DFT results

Au8Ag2InGa (space group P2/m)
functional: PET-MAD-S 1.6 (machine-learned potential)
cell volume per atom: 18 Å³ per atom

Y3Si2C2 (space group I4/mmm)
functional: DFT-HSE06
cell volume per atom: 18 Å³ per atom

monoclinic YZnIn intermetallic (space group C2/m, monoclinic)
functional: PET-OMAD-S (machine-learned potential)
cell volume per atom: 22 Å³ per atom

Sc5Pt4Sn (space group P4/mmm), +0.8% uniaxial strain along [100]
functional: DFT-r2SCAN
remark: doubtful: the k-mesh, or the interpolation on it, may be too coarse
cell volume per atom: 19 Å³ per atom

tetragonal calcium lanthanum sulfide CaLa5S8 (space group I-4, tetragonal)
functional: DFT-r2SCAN
cell volume per atom: 24 Å³ per atom

LaB6 (space group Pm-3m)
functional: PET-OMat-S (machine-learned potential)
cell volume per atom: 10 Å³ per atom
measured: volume = 10.26 Å³/atom (diffraction)

tetragonal Sr2PtAuGa12 intermetallic (space group I4/mmm, tetragonal), +2% biaxial strain in the (100) plane
functional: PET-OMat-S (machine-learned potential)
cell volume per atom: 21 Å³ per atom

rhombohedral platinum disulfide (space group R-3m, rhombohedral), at 4 GPa
functional: SevenNet-l3i5+D3(BJ) (machine-learned potential)
cell volume per atom: 20 Å³ per atom
measured: PtS2 (P-3m1) at ambient pressure: volume = 18.26 Å³/atom (diffraction)

trigonal Cd3BeSSe3 (space group P3m1, trigonal)
functional: DFT-PBEsol
cell volume per atom: 25 Å³ per atom

orthorhombic NbNi intermetallic (space group Pmma, orthorhombic), +1.2% uniaxial strain along [001]
functional: DFT-PBEsol
cell volume per atom: 14 Å³ per atom

cubic copper gallium fluoride CuGaF4 (space group P-43m, cubic), at 4 GPa
functional: DFT-PBEsol
cell volume per atom: 14 Å³ per atom

Ba2Lu2O5 (space group Ima2), +0.75% biaxial strain in the (100) plane
functional: DFT-r2SCAN
cell volume per atom: 18 Å³ per atom

monoclinic C2H4Bi4 (space group Cc, monoclinic)
functional: rVV10
cell volume per atom: 21 Å³ per atom

trigonal TaMo2Se4Te2 (space group P3m1, trigonal)
functional: SCAN+rVV10
cell volume per atom: 23 Å³ per atom

trigonal Ga8N3Sb5 (space group P3m1, trigonal)
functional: DFT-r2SCAN
cell volume per atom: 22 Å³ per atom

Sc3Fe2Cu6Ni (space group R-3m)
functional: DFT-PBEsol
cell volume per atom: 14 Å³ per atom